Within r²SCAN, orthorhombic SnGeO$_{4}$ (Imm2) is found to have an atomic volume of 10.7 Å³/atom. Within PET-OMAD-S (machine-learned potential), rhombohedral ZrAl$_{2}$SrO$_{6}$ (R32) (at p = 8 GPa) is found to have an atomic volume of 9.8 Å³/atom. hexagonal SnLiN (P6$_{3}$mc) was studied in GGA-PBEsol, where its atomic volume equals 14.9 Å³/atom. Within PET-MAD-S 1.6 (machine-learned potential), TaWSi4 (Cmmm) (-1.5% uniaxial strain along [001]) is found to have an atomic volume of 13.6 Å³/atom. Within GFN1-xTB (tight binding), BN (P-6m2) is found to have an atomic volume of 9.3 Å³/atom. Measurements on BN (F-43m) find a volume of 5.91 Å³/atom (diffraction). Ga2AlSbAs2 (Cm) (+2% biaxial strain in the (001) plane) was studied in PET-MAD-S 1.6 (machine-learned potential), where its atomic volume equals 25.4 Å³/atom. cubic LaCeMg$_{2}$ (Fm$\bar{3}$m) was studied in GGA-PBEsol, where its atomic volume equals 28.5 Å³/atom. monoclinic Cd$_{2}$Zn$_{3}$MgO$_{6}$ (Cm) ((100) in-plane biaxial strain of +1%) was studied in PW91, where its atomic volume equals 13.8 Å³/atom. orthorhombic Ge$_{4}$SSe$_{3}$ (Pmc2$_{1}$) was studied in rev-vdW-DF2, where its atomic volume equals 22.8 Å³/atom. tetragonal Zr$_{3}$HfO$_{8}$ (I$\bar{4}$2m) was studied in PET-OMat-S (machine-learned potential), where its atomic volume equals 11.5 Å³/atom. B2 AgMg (at p = 4 GPa) was studied in PBE+D3(BJ), where its atomic volume equals 16.6 Å³/atom. As measured, AgMg (Pm-3m) at ambient pressure has a volume of 18.16 Å³/atom (diffraction). Within GGA-PBEsol, KFeSe2 (C2/c) is found to have an atomic volume of 25.6 Å³/atom.